First-principles data

DFT-PBEsol predicts that ordered Cs0.5K0.5SbS0.5TeSe0.5 (P1) has a mean electronic relative permittivity of 7.387 and a long-wavelength refractive index (mean over directions) of 2.718.
hybrid DFT (HSE06) predicts that PbSc2SnO6 (R3) has a calculated band gap of 3.6 eV.
DFT (r2SCAN) gives MnFePtGa (F-43m) (remark: doubtful) a volume of 14 Å³ per atom.
MACE-MPA-0 (machine-learned potential) gives AlIn3N4 (P-43m) (remark: without LO-TO splitting) a highest zone-center phonon of 622 cm⁻¹.
vdW-DF3-opt1 predicts that Li2ScGaSe4 (I-4) has a hole mass (harmonic mean over directions) of 1.240 m_e.
DFT (LDA) gives ordered Sn0.2Si0.7Ge0.1 (Cm) (remark: doubtful: it includes the strain energy of another functional's geometry) a formation energy of 0.1 eV per atom.
r²SCAN+D3(BJ) predicts that W3MoS3Se5 (P3m1) (remark: without LO-TO splitting) has a highest zone-center phonon of 422 cm⁻¹.
hybrid DFT (HSE06) gives Al4CO4 (aluminium tetraoxycarbide) (Cmc2_1) (+2% uniaxial strain along [010]) a calculated smallest direct gap of 5.326 eV.
SevenNet-0 (machine-learned potential) predicts that CaMgAl (Imma) has a lowest optical phonon at the zone centre (negative if imaginary) of 115.3 cm⁻¹.
DFT (LDA) predicts that Zr2TiAu (P4/mmm) (on the lattice of Zr2TiCu) (remark: doubtful) has a mean Fermi velocity of 2.909 10⁵ m/s.
DFT-PBEsol predicts that FeVO4 (iron orthovanadate) (F222) (on the lattice of FeNbO4) has a density of states within about 0.4 eV of the Fermi level of 0.275 states/eV per atom, a highest zone-centre vibration of the computed cell of 676.4 cm⁻¹ and a largest spin moment on one atom of 3.627 μB. As measured, unstrained FeVO4 (P-1) has an ordered moment of 4.51 μB (for Fe, the largest of three sites, along the ellipse's major axis, at 2 K, by neutron diffraction).
rVV10 predicts that TiPtS2Te2 (P3m1) has a formation energy of -0.8 eV per atom.
TPSS gives ordered In2Se2.5S0.5 (Pm) an electron effective mass of 0.15 electron masses.
MACE-MPA-0 (machine-learned potential) predicts that ordered Cs0.5K0.5LiSe (P4mm) has an elastic constant C44 of 7.23 GPa, a Poisson's ratio (Hill average) of 0.228, a longitudinal speed of sound in a polycrystal of 2.899 km/s, a transverse speed of sound in a polycrystal of 1.720 km/s and an elastic Debye temperature of 187.3 K.
DFT (LDA) predicts that TlSbF6 (thallium(I) hexafluoroantimonate) (C2/m) (remark: doubtful: it includes the strain energy of another functional's geometry) has a formation energy of -2.4 eV per atom.
DFT-PBEsol gives Li2TlSbO4 (I-42m) a volume of 14 Å³ per atom.